According to SevenNet-0+D3(BJ) (machine-learned potential), trigonal Ga₄S₂SeTe (space group P3m1) has a formation energy of -0.54 eV per atom. According to EAM (force field), monoclinic Cu-Zr compound CuZr (space group Cm) (+1.2% biaxial strain in the (100) plane) (remark: doubtful: it relaxed to a cell whose proportions differ from the given one's by over 8%) has an elastic strain energy of 2.588 meV/atom and an average in-plane normal stress (+ tensile, − compressive) of 1.940 GPa. At the GGA-PBE level, hexagonal Ta₂NbN₃ (tantalum niobium nitride) (space group P-6) (+1% biaxial strain in the (10-10) plane) (remark: doubtful: the average over energy may be far from the value at the Fermi level itself, and can even change the other way) shows a D(E) averaged from about 0.2 eV below to about 0.2 eV above EF of 0.112 states/eV per atom. According to GGA-PBEsol, MnGeO3 (space group R3c) (at 7.5 GPa) (remark: not the ground state) has a magnetization M of 1.00 Bohr magnetons per atom. At the MACE-MPA-0 (machine-learned potential) level, Ag2Cu7Sn3 (space group P3m1) (remark: without LO-TO splitting) shows a top zone-centre optical mode of 177 cm-1. According to MS2, rhombohedral MgPtAs₂ (magnesium platinum arsenide) (space group R3m) (remark: doubtful: it includes the strain energy of another functional's geometry) has a formation energy of -0.06 eV per atom. At the revTPSS level, trigonal CN₂NbZr₂ (space group P-3m1) shows a D(E) averaged from about 0.2 eV below to about 0.2 eV above EF of 0.322 states/eV per atom. At the PET-OMAD-S (machine-learned potential) level, cubic NbNiSi (niobium nickel silicide) (space group F-43m) (at 4.5 GPa) shows a softest optical mode frequency at q = 0 (negative if unstable) of 268.8 cm-1. According to GGA-PBEsol, a sheet of Hf3S5Se has a hole effective mass (harmonic mean over directions) of 0.230 m_e. According to GGA-PBE, wurtzite BeSe (space group P6₃mc) has a mean atomic volume of 17.4 Å^3/atom. According to GGA-PBE, MnPd (space group P63/mmc) (remark: not the ground state) has a magnetization M of 2.13 Bohr magnetons per atom. At the GGA-PBE level, tetragonal Fe₄P₂Si₅Zr₄ (space group I4/mmm) shows a mean atomic volume of 14.1 Å^3/atom. According to PET-OMat-S (machine-learned potential), orthorhombic Co₂Ni₂AlSi₇ (cobalt nickel aluminum silicide) (space group Fmm2) has a mean atomic volume of 13.2 Å^3/atom. According to PW91, rhombohedral Cd-Ti-Bi compound CdTiBi₂ (space group R3m) has a formation energy of 0.22 eV per atom. At the PBE+U level, monoclinic VBi₂CrO₆ (vanadium bismuth chromium oxide) (space group C2/c) shows a largest local magnetic moment (spin contribution) of 2.940 μ_B. According to MS2, L11 PdPt (-3% biaxial strain in the (0001) plane) has a D(E) averaged from about 0.2 eV below to about 0.2 eV above EF of 1.540 states/eV per atom, an avg. Fermi velocity vF of 3.907 10⁵ m/s, an elastic strain energy of 33.27 meV/atom and an average in-plane normal stress (+ tensile, − compressive) of -13.34 GPa. According to PBE+U, KCo4SbO7 (space group Cmc21) has a formation energy of -1.59 eV per atom. At the SCC-DFTB (tight binding) level, 4H-C (-0.8% uniaxial strain along [0001]) shows an elastic strain energy of 1.645 meV/atom and a uniaxial stress (+ tensile, − compressive) of -11.80 GPa. According to PET-MAD-S 1.6+D3(BJ) (machine-learned potential), chalcopyrite CuGaSe₂ has a mean atomic volume of 21.5 Å^3/atom. In experiments on it, the volume is 21.76 Å³/atom (293 K, diffraction). At the AM05 level, orthorhombic Pb₃Zr₂TiO₉ (lead zirconium titanium oxide) (space group Amm2) (-4.5% biaxial strain in the (100) plane) shows a calculated direct band gap of 2.533 eV. According to r2SCAN meta-GGA, monoclinic Ce₃ZrO₈ (cerium zirconium oxide) (space group C2/m) (at 10 GPa) has a mean atomic volume of 12.2 Å^3/atom. At the GGA-PBEsol level, cubic perovskite BaMoO₃ (space group Pm-3m) (-2% biaxial strain in the (110) plane) shows a mean atomic volume of 12.7 Å^3/atom. According to LAK, M'-type LuO₄Ta (+0.5% uniaxial strain along [010]) has a conduction-band effective mass of 2.11 m_e. At the GGA-PBEsol level, LiPdGa2 (space group Pm-3m) shows a D(E) averaged from about 0.4 eV below to about 0.4 eV above EF of 0.304 states/eV per atom and an energy difference ΔE with respect to the Fm-3m ordered configuration of 70.97 meV/atom. At the MS2 level, a sheet of InS₆Sb₂Sc (remark: doubtful) shows an ionization potential (IP) of 5.76 eV. At the r2SCAN meta-GGA level, hexagonal BIn₂N₃ (space group P6₃mc) shows a calculated bandgap of 0.68 eV. At the GGA-PBEsol level, antifluorite Li₂Te (-4.5% uniaxial strain along [001]) shows an elastic strain energy of 5.636 meV/atom and a uniaxial stress (+ tensile, − compressive) of -1.765 GPa. At the MACE-MPA-0 (machine-learned potential) level, hexagonal CMoN₂Nb₂ (space group P-6m2) shows a mean atomic volume of 10.9 Å^3/atom. At the PET-OMat-S (machine-learned potential) level, In3Ga4P7 (space group R3m) (-4.5% biaxial strain in the (0001) plane) shows a mean atomic volume of 21.7 Å^3/atom. At the DFT-LDA level, tetragonal YGaAl₂N₄ (yttrium gallium aluminum nitride) (space group P-42m) (on the lattice of InGaAl2N4) shows a hole effective mass (harmonic mean over directions) of 1.796 m_e. At the r2SCAN meta-GGA level, orthorhombic YAlO₃ (yttrium aluminum oxide) (space group Imma) shows a ρ_calc of 5.385 g cm⁻³, an average nearest-neighbor distance of 1.956 Å, an a-axis length of 5.202 Å, a unit cell dimension b of 7.412 Å, a c of 5.243 Å and a ⟨dNN⟩ (Y site, 12-fold coordination) of 2.629 Å. In experiments on YAlO3 (orthorhombic perovskite, Pnma), the density is 5.35 g/cm³. According to r2SCAN meta-GGA, RbLaS2 (space group R-3m) (+1.2% biaxial strain in the (10-10) plane) (remark: without LO-TO splitting) has a top zone-centre optical mode of 240 cm-1.